Simulation summary

- orthorhombic bixbyite Mn2O3: revPBE+D3 (remark: D3 may have made this false) atomic volume 10 Å3/atom; vs experimental value: volume 10.44 Å³/atom (diffraction)
- hexagonal VSi2: MACE-MPA-0 (a learned potential that was trained on PBE), at its own relaxed structure and not DFT's atomic volume 13 Å3/atom; vs experimental value: volume 12.82 Å³/atom (diffraction)
- monoclinic Gd(NO3)(OH)2 (#4): HSEsol atomic volume 10 Å3/atom; vs experimental value: volume 10.11 Å³/atom (296 K, diffraction)
- tetragonal CdMoTeO6 (#113): r2SCAN meta-GGA atomic volume 14 Å3/atom; vs experimental value: volume 14.05 Å³/atom (diffraction)
- cubic Cs2KMnF6: r²SCAN+rVV10 atomic volume 18 Å3/atom
- CsLu7S11 (Cmce): r²SCANh atomic volume 25 Å3/atom; vs experimental value: volume 25.13 Å³/atom (293 K, diffraction)
- B2 CsAu: MS2 atomic volume 38 Å3/atom; vs experimental value: volume 38.60 Å³/atom (293 K, diffraction)
- B3 AlAs: PBEsol, at 300 K with vibrations, on the crystal relaxed again in that atomic volume 23 Å3/atom; vs experimental value: volume 22.67 Å³/atom (diffraction)
- orthorhombic Na2Ga2GeS6 (#43): B3LYP atomic volume 25 Å3/atom; vs experimental value: volume 23.31 Å³/atom (293 K, diffraction)
- hexagonal Laves phase LaOs2: BLYP atomic volume 20 Å3/atom; vs experimental value: LaOs2 (Fd-3m): volume 19.29 Å³/atom (diffraction)
- tetragonal Cd3As2 (#142): PET-OMATPES (a learned potential that was trained on r²SCAN), at its own relaxed structure and not DFT's atomic volume 26 Å3/atom; vs experimental value: volume 25.36 Å³/atom (100 K, diffraction)
- paramelaconite (Cu4O3): HSE06 hybrid DFT atomic volume 12 Å3/atom; vs experimental value: volume 12.09 Å³/atom (diffraction)